When trigonal ScInGa2O6 (space group No. 164) is calculated with GGA-PBE, the theoretical Eg (direct) is 2.372 eV.
We ran r²SCAN on rhombohedral ordered RuGe0.75Si0.25 (space group No. 146) (under biaxial strain of -2.25% in the (0001) plane) and found that its theoretical Eg (direct) is 0.286 eV.
We ran HSE on cubic sodium hexafluoroantimonate (space group No. 225) and found that its theoretical Eg (direct) is 7.344 eV.
When HfSSe (space group C2/m) is calculated with PBE0@PBE, the theoretical Eg (direct) is 2.073 eV.
When orthorhombic ZrSi2O6 (space group No. 21) ((100) plane strained biaxially by -4.5%, remaining dimensions unchanged) is calculated with HSE06@PBE, the theoretical Eg (direct) is 6.931 eV.
We ran PW91 on Na2CdSe2O6 (space group R-3m) and found that its theoretical Eg (direct) is 4.022 eV.
We ran r²SCAN on trigonal WSSe (space group No. 156) and found that its theoretical Eg (direct) is 0.831 eV. When WSSe (alloy, P63/mmc) is measured, the optical gap is 1.77 eV (1 layer, micro-photoluminescence peak).
We ran PW91 on orthorhombic ordered Hf0.25Ti0.75O2 (space group No. 71) and found that its theoretical Eg (direct) is 2.108 eV.
We ran PW91 on tetragonal ordered Ga0.5Al0.5N (space group No. 123) and found that its theoretical Eg (direct) is 1.902 eV.
We ran HSE on orthorhombic Pb3ZrTi2O9 (space group No. 25) (under biaxial strain of -4.5% in the (010) plane) and found that its theoretical Eg (direct) is 3.527 eV.
We ran r2SCANh on tetragonal K2ClF (space group No. 123) and found that its theoretical Eg (direct) is 6.544 eV.
When trigonal Sc2AlN3 (space group No. 164) (uniaxial strain ∥ [0001]: +2.4%) is calculated with GW (G0W0 from PBEsol), the theoretical Eg (direct) is 2.830 eV.
We ran GGA-PBE on anatase HfO2 (space group I41/amd) and found that its theoretical Eg (direct) is 4.886 eV. Measurements on HfO2 (phase not stated) find a smallest direct gap of 5.9 eV.
We ran GW (G0W0 from PBEsol) on rhombohedral ScTaPd2Sn2 (space group No. 160) and found that its theoretical Eg (direct) is 1.403 eV.
We ran WC on a free-standing 2D crystal of aluminum monoselenide and found that its theoretical Eg (direct) is 2.474 eV.
We ran GGA-PBE on orthorhombic GeSi2O6 (space group No. 21) (under biaxial strain of +0.75% in the (001) plane) and found that its theoretical Eg (direct) is 4.568 eV.
We ran LDA on orthorhombic HfGe2SiO8 (space group No. 47) (uniaxial strain ∥ [001]: +0.5%) and found that its theoretical Eg (direct) is 1.272 eV.
When ZrPN3 (space group Amm2) (on the lattice of TiPN3) is calculated with HSE, the theoretical Eg (direct) is 1.942 eV.
When BiF3 (space group Fm-3m) is calculated with HSE06@PBE, the theoretical Eg (direct) is 6.060 eV.
We ran GGA-PBE on wurtzite silicon carbide and found that its theoretical Eg (direct) is 3.925 eV. When SiC (cubic, F-43m) is measured, the smallest direct gap is 6.0 eV (300 K).
When SiGe (space group Pmma) (+2% biaxial strain in the (010) plane) is calculated with LDA (remark: doubtful: the gap is so narrow that the bands may be crossed or inverted), the theoretical Eg (direct) is 0.346 eV.
When MgInAlO4 (space group Imma) is calculated with HSE06@PBE, the theoretical Eg (direct) is 4.278 eV.
We ran GGA-PBEsol on monoclinic Al6PAs5 (space group No. 6) ((001) plane strained biaxially by -4.5%, remaining dimensions unchanged) and found that its theoretical Eg (direct) is 0.891 eV.
When tetragonal cesium lead iodide (space group No. 140) (uniaxial strain ∥ [100]: +3.6%, transverse dimensions constant) is calculated with HSE06@PBE, the theoretical Eg (direct) is 1.947 eV.